Calculated properties

At the DFT-r2SCAN level, GaAl3Co4Ge4 (I4mm, no. 107) shows a volume of 14 Å³/atom.
According to PET-MAD-S 1.6 (machine-learned potential), Ti3Ru (Cmcm) has a G_VRH of 60.17 GPa, a Hill Young's modulus EH of 158.1 GPa, a Poisson's ratio from the Hill-averaged bulk and shear moduli of 0.314, a longitudinal acoustic velocity (polycrystalline average) of 5.856 km s⁻¹, a transverse acoustic velocity vT in polycrystalline form of 3.050 km s⁻¹ and a θD^el of 405.8 K.
At the DFT-HSE06 level, CuSiP2 (I-42d, no. 122) shows a volume of 18 Å³/atom.
According to PBEsol+D3(BJ), SnNaP (P6_3mc, no. 186) has a volume of 24 Å³/atom.
According to SCAN, GaIn2Te3 (P-3m1, no. 164) (-1% biaxial strain in the (0001) plane) has an electronic density of states near the Fermi level (within about 0.2 eV) of 0.371 states/eV per atom.
According to DFT-r2SCAN, Al5P4As (I-4m2, no. 119) has a harmonic average of the effective mass of holes over crystal directions of 0.381 m_0.
At the r2SCAN+D3(BJ)-ATM level, TiCu2Al (P63/mmc) shows an electronic density of states near the Fermi level (within about 0.2 eV) of 0.396 states/eV per atom.
At the evGW0@PBEsol level, SbSCl (C2/m) shows a calculated band gap of 2.2 eV.
At the HSE12s+SOC level, Sn3SSe3Te2 (P3m1, no. 156) shows an electronic density of states near the Fermi level (within about 0.2 eV) of 0.126 states/eV per atom.
At the EAM (force field) level, PdMg2 (I4/mmm, no. 139) (on the lattice of Ti2Pd) (remark: without LO-TO splitting) shows a highest optical phonon frequency at Γ of 380 1/cm.
At the DFT (LDA) level, Ca2PtPd (Fm-3m) (remark: without LO-TO splitting) shows a highest optical phonon frequency at Γ of 233 1/cm.
At the optPBE-vdW level, Ca5As5P3 (Cm, no. 8) shows a mixing enthalpy with respect to C2/m Ca5P8 and C2/m Ca5As8 of -3.645 meV atom⁻¹.
At the optB88-vdW level, Al3In4P6Sb (Cm, no. 8) shows a harmonic average of the effective mass of holes over crystal directions of 0.229 m_0.
At the DFT-PBEsol level, TiN (P6_3/mmc, no. 194) shows a ΔHf of -1.8 eV/atom. In the lab, TiN (fcc metal lattice, Fm-3m) shows a formation enthalpy of -337.9 kJ/mol (298 K).
At the DFT-r2SCAN level, GaHf3Co4 (Im-3m, no. 229) shows a net spin moment of 0.4 μB per atom.
According to DFT-r2SCAN, Al4CO4 (Cmc2_1, no. 36) has a ΔHf of -2.5 eV/atom. Experiment gives it a formation enthalpy of -2303 kJ/mol (powder, 298.15 K, vapour pressure measurements).